Simulation summary

Within DFT-LDA, RbO2Cl [Cmcm] (-0.5% biaxial strain in the (001) plane) is found to have an energy relative to the unstrained cell of 0.153 meV/atom and a mean in-plane stress, positive in tension of -0.272 GPa.
Within r²SCAN, monoclinic ScInAl₂N₄ [P2/m, #10] is found to have a volume of 10 Å³ per atom.
tetragonal WAs [P4/nmm, #129] was studied in PBEsol+SOC, where its density of states within about 0.2 eV of the Fermi level equals 0.482 states/eV per atom and its mean Fermi velocity equals 5.741 10⁵ m/s.
Within EAM (force field), cubic TiAu₃ [Pm3̄m, #221] is found to have a volume of 17 Å³ per atom.
Within DFT-LDA, SrPbS2 [R-3m] (remark: doubtful: it includes the strain energy of another functional's geometry) is found to have a formation energy of -1.4 eV per atom.
chalcopyrite CuBS₂ (under biaxial strain of +2.25% in the (100) plane) was studied in r²SCAN, where its static dielectric constant equals 9.
Within r²SCAN, monoclinic lanthanum ditelluride [C2/m, #12] (-0.75% [100] uniaxial strain) is found to have a volume of 37 Å³ per atom. Experiment gives unstrained LaTe2 (P4/nmm) a volume of 31.74 Å³/atom (diffraction).
monoclinic Mg₂NiN₂ [C2/m, #12] (+3% (001) biaxial strain, out-of-plane dimension fixed) was studied in GGA-PBEsol, where its lowest optical phonon at the zone centre (negative if imaginary) equals 134.7 cm⁻¹.